Within HSE06, chalcopyrite CdGeP2 (I-42d, No. 122) is found to have a calculated E_g of 1.72 eV. Measurements on it find a band gap of 1.8 eV.